According to DFT (r2SCAN), Zn4Si in I-42m has a N(E) within ~0.2 eV of E_F of 0.280 states/eV per atom, a Drude plasma energy ħω_p averaged over directions of 6.960 eV, a Drude ħω_p (ab-plane component) of 7.046 eV, an unscreened plasma frequency along c of 6.785 eV, a mean ρ_0 × λ over crystal directions of 11.13 10⁻¹⁶ Ω m² and an in-plane ρλ product of 11.02 10⁻¹⁶ Ω m².
At the DFT (r2SCAN) level, Sc2RuIr in Fm-3m (on the lattice of Sc2RuCo) shows a N(E) within ~0.2 eV of E_F of 0.399 states/eV per atom and a mean Fermi velocity ⟨v_F⟩ of 8.285 10⁵ m/s.
According to DFT (PBEsol), CuAl2-type FeGe2 (under 6 GPa) has a N(E) within ~0.2 eV of E_F of 0.495 states/eV per atom, an electron spin polarization in an energy window around E_F of -30.86 % and a largest on-site spin moment of 1.093 μB. In experiments on FeGe2 (tetragonal Al2Cu type, I4/mcm) at ambient pressure, the ordered moment is 1.2 μB (for Fe).
According to DFT-LDA, ZrTe2 in R-3m (-1.2% uniaxial strain along [11-20]) has a N(E) within ~0.2 eV of E_F of 0.306 states/eV per atom and a mean Fermi velocity ⟨v_F⟩ of 4.829 10⁵ m/s.
According to AM05, YSi2 in P6/mmm (+1.2% uniaxial strain along [1-100]) has a N(E) within ~0.2 eV of E_F of 0.566 states/eV per atom and a mean Fermi velocity ⟨v_F⟩ of 6.936 10⁵ m/s.
At the r2SCAN+rVV10 level, Ga3Pd2Sr in P6/mmm shows a N(E) within ~0.2 eV of E_F of 0.523 states/eV per atom.
At the DFT (PBEsol) level, Ti3Au in Cmcm shows a N(E) within ~0.2 eV of E_F of 1.097 states/eV per atom.
According to DFT (PBEsol), WV4Ti in F-43m has a N(E) within ~0.2 eV of E_F of 1.533 states/eV per atom, a VRH shear modulus G of 43.87 GPa, a VRH-averaged elastic modulus E of 122.9 GPa, an elastic stiffness constant C11 of 280.9 GPa, an elastic stiffness constant C12 of 169.2 GPa and an elastic stiffness constant C44 of 37.30 GPa.
According to TM, TiGe2 in P6222 (remark: doubtful: the cell isn't fully relaxed) has a N(E) within ~0.2 eV of E_F of 0.440 states/eV per atom.
At the optB88-vdW level, fct PtCo (under uniaxial strain of -1% in the [001] direction) shows a N(E) within ~0.2 eV of E_F of 1.173 states/eV per atom, a mean Fermi velocity ⟨v_F⟩ of 3.743 10⁵ m/s, an electron spin polarization in an energy window around E_F of -63.60 %, a largest on-site spin moment of 1.834 μB, a strain energy of 0.875 meV per atom and a uniaxial stress (+ tensile, − compressive) of -2.061 GPa. As measured, PtCo (P4/mmm) has an ordered moment of 1.7 μB (for Co, on a powder).
At the optB86b-vdW level, AlSc3C in Cmmm (fixed Sc3AlO cell) shows a N(E) within ~0.2 eV of E_F of 0.635 states/eV per atom.
According to DFT (PBEsol), Ir3Ni in R-3m has a N(E) within ~0.2 eV of E_F of 1.256 states/eV per atom, a mean Fermi velocity ⟨v_F⟩ of 4.081 10⁵ m/s, an electron spin polarization in an energy window around E_F of -4.35 % and a largest on-site spin moment of 0.100 μB.
According to hybrid DFT (HSE06), TiAl3-type Pt3V (under uniaxial strain of +0.75% in the [110] direction) has a N(E) within ~0.2 eV of E_F of 0.596 states/eV per atom, an electron spin polarization in an energy window around E_F of 55.69 %, a largest on-site spin moment of 1.912 μB, a strain energy of 0.822 meV per atom and a uniaxial stress (+ tensile, − compressive) of 2.260 GPa. Experimentally, unstrained Pt3V (phase not stated) has an ordered moment of 1 μB (for V, 1.7 K, atomically ordered).
According to MS-B86bl, Al3Cu2Sc in P6/mmm has a N(E) within ~0.2 eV of E_F of 0.286 states/eV per atom.
According to DFT (r2SCAN), Au3Sr2Ge in R-3m ((0001) biaxial strain, ε = -1.5%) has a N(E) within ~0.2 eV of E_F of 0.406 states/eV per atom, a strain energy of 4.281 meV per atom and an average in-plane stress (σ_xx + σ_yy)/2 (tensile > 0) of -2.054 GPa.
At the DFT (r2SCAN) level, NiPt2Ba in R-3m shows a N(E) within ~0.2 eV of E_F of 0.683 states/eV per atom, a mean Fermi velocity ⟨v_F⟩ of 4.923 10⁵ m/s, a Drude plasma energy ħω_p averaged over directions of 5.178 eV, a Drude ħω_p (ab-plane component) of 6.249 eV, an unscreened plasma frequency along c of 1.529 eV and a mean ρ_0 × λ over crystal directions of 11.92 10⁻¹⁶ Ω m².
At the DFT (PBEsol) level, PbV5 in Cmmm shows a N(E) within ~0.2 eV of E_F of 0.924 states/eV per atom, a VRH shear modulus G of 72.18 GPa, a VRH-averaged elastic modulus E of 190.1 GPa, a ν_H of 0.317, a longitudinal sound velocity v_l (polycrystalline) of 5.529 km/s and an isotropic aggregate V_S of 2.864 km/s.
At the DFT (r2SCAN) level, Sc2MgB6 in P6/mmm shows a N(E) within ~0.2 eV of E_F of 0.189 states/eV per atom.
According to r2SCAN+SOC, LaIrGaN in P4/nmm has a N(E) within ~0.2 eV of E_F of 0.337 states/eV per atom.
According to TPSS, PdNb3 in P4/mmm (remark: doubtful) has a N(E) within ~0.2 eV of E_F of 1.038 states/eV per atom.
According to DFT (r2SCAN), RuFe5 in C2/m has a N(E) within ~0.2 eV of E_F of 0.724 states/eV per atom, an electron spin polarization in an energy window around E_F of -16.70 % and a largest on-site spin moment of 2.841 μB.
According to MS-PBEl, MnAgGa in P63/mmc (on the lattice of MnCuGa) has a N(E) within ~0.2 eV of E_F of 0.485 states/eV per atom, an electron spin polarization in an energy window around E_F of -34.85 % and a largest on-site spin moment of 3.224 μB.
According to BEEF-vdW, Ag7Ir in Fm-3m has a N(E) within ~0.2 eV of E_F of 0.380 states/eV per atom.
At the AM05+SOC level, Rh4Cr in I4/m (+1% [100] uniaxial strain, lateral dimensions fixed) shows a N(E) within ~0.2 eV of E_F of 1.139 states/eV per atom, a largest on-site spin moment of 1.981 μB and a maximum absolute site-resolved orbital moment m_orb of 0.017 μB.